monoclinic Al2GaLaSb4 (Cm)
functional: PET-MAD-S 1.6 (machine-learned potential)
remark: without LO-TO splitting
highest phonon wavenumber at q = 0 (without LO–TO splitting): 307 cm-1

CuCo2S4 (Fd-3m)
functional: LDA
cell volume per atom: 14.1 Å^3/atom
lab value: volume 15.14 Å³/atom (diffraction)

Al2PAs (P213)
functional: PBE
cell volume per atom: 20.3 Å^3/atom

rhombohedral GaLaO3, -1.2% biaxial strain in the (0001) plane
functional: PBE
remark: without LO-TO splitting
highest phonon wavenumber at q = 0 (without LO–TO splitting): 687 cm-1

monoclinic ordered Mg0.25Zn0.75O (Cm)
functional: r2SCAN
ΔE relative to the Pc configuration: -0.261 meV atom⁻¹

monoclinic FeNaO6Sn2 (C2/c), +1.6% biaxial strain in the (001) plane
functional: r2SCAN
remark: not the ground state
magnetic moment: 0.50 μB per atom

rhombohedral As2In5NP2 (R3m)
functional: MACE-MPA-0 (machine-learned potential)
c44: 20.61 GPa
ν_VRH: 0.337
empirical Vickers hardness estimate: 3.639 GPa
polycrystalline longitudinal elastic wave velocity vl: 4.331 km/s
S-wave velocity of the polycrystalline material: 2.148 km/s
Debye temperature ΘD from the average sound velocity: 244.1 K

monoclinic PSnTe3 (C2/m)
functional: rev-vdW-DF2
formation enthalpy: 0.01 eV per atom

hexagonal Fe2Pb (P63/mmc)
functional: PBEsol
density of states within about 0.2 eV of the Fermi energy: 0.956 states/eV per atom
degree of spin polarisation around EF: -62.75 %
maximum site-projected spin moment: 2.650 Bohr magnetons

hexagonal InMnO3 (P63/mmc), -2.4% biaxial strain in the (0001) plane
functional: PBE
remark: not the ground state
magnetic moment: 0.73 μB per atom

tetragonal MoTa (P4/nmm)
functional: PBEsol
density of states within about 0.2 eV of the Fermi energy: 0.602 states/eV per atom
⟨vF⟩: 7.080 10⁵ m/s

Sn2Ge5Si5 (Pm)
functional: r2SCAN+rVV10
remark: doubtful: it includes the strain energy of another functional's geometry
formation enthalpy: 0.10 eV per atom

In4Te2SeS (P3m1)
functional: LDA
cell volume per atom: 30.0 Å^3/atom

B2 FeTi
functional: TPSS
cell volume per atom: 12.6 Å^3/atom
lab value: volume 13.18 Å³/atom (diffraction)

sphalerite zinc telluride
functional: r2SCAN+D4
calculated minimum direct band gap: 1.862 eV
lab value: band gap 2.3 eV (bulk)

cubic Mg2TlZn (F-43m)
functional: r2SCAN
density of states within about 0.2 eV of the Fermi energy: 0.412 states/eV per atom
⟨vF⟩: 12.80 10⁵ m/s

tetragonal CrMg2O4 (I4/mmm)
functional: MACE-MPA-0 (machine-learned potential)
cell volume per atom: 10.9 Å^3/atom

monoclinic ordered AlP0.25As0.5Sb0.25 (Cm)
functional: PBE
remark: doubtful
static dielectric constant κ: 12.0

rhombohedral Ga2InO6Y (R3)
functional: PBE
cell volume per atom: 12.0 Å^3/atom

Mg2Pb3S4Se (Imm2)
functional: PBEsol
formation enthalpy: -0.83 eV per atom

L12 Pt3Ti, -2.4% biaxial strain in the (001) plane
functional: PBEsol
cell volume per atom: 14.5 Å^3/atom
lab value: unstrained Pt3Ti (Pm-3m): volume 14.80 Å³/atom (diffraction)

hexagonal cobalt monotelluride (CoTe) (P63/mmc)
functional: LDA
density of states within about 0.2 eV of the Fermi energy: 0.829 states/eV per atom
⟨vF⟩: 3.450 10⁵ m/s

orthorhombic Al3AsGa2N4 (Imm2)
functional: r2SCAN
density of states within about 0.2 eV of the Fermi energy: 0.093 states/eV per atom

orthorhombic Ir3O8Ta (Cmmm), -2.25% uniaxial strain along [001]
functional: PBE
remark: doubtful: the average over energy may be far from the value at the Fermi level itself, and can even change the other way
density of states within about 0.4 eV of the Fermi energy: 0.350 states/eV per atom

C, sheet, -0.5% uniaxial strain in its plane, at right angles to a shortest lattice vector
functional: rSCAN
workfunction: 4.31 eV

tetragonal ordered Hf0.5Zr0.5Se2 (I-4m2)
functional: PBE
softest optical mode frequency at q = 0 (negative if unstable): -26.23 cm-1

tetragonal Ca2O6PbTi (P4/mmm)
functional: HSEsol
calculated bandgap: 1.26 eV

monoclinic ordered Hf0.5Ti0.5F4 (P2)
functional: PET-MAD-S 1.6+D3(BJ) (machine-learned potential)
remark: without LO-TO splitting
highest phonon wavenumber at q = 0 (without LO–TO splitting): 755 cm-1

tetragonal Br5Ge2K (I4/mcm)
functional: PBEsol
softest optical mode frequency at q = 0 (negative if unstable): -59.70 cm-1

LaYO3 (Cm)
functional: LAK
remark: doubtful: it includes the strain energy of another functional's geometry
formation enthalpy: -3.82 eV per atom

Ti2TaNbRu4 (P4/mmm), +2% uniaxial strain along [110]
functional: LDA (VWN)
remark: doubtful
density of states within about 0.2 eV of the Fermi energy: 0.874 states/eV per atom

MnFeNi6 (P4/mmm)
functional: PBE
a: 5.027 angstrom
unit cell dimension c: 3.561 angstrom
calculated density: 8.542 g/cm^3
mean nearest-neighbour distance: 2.499 angstrom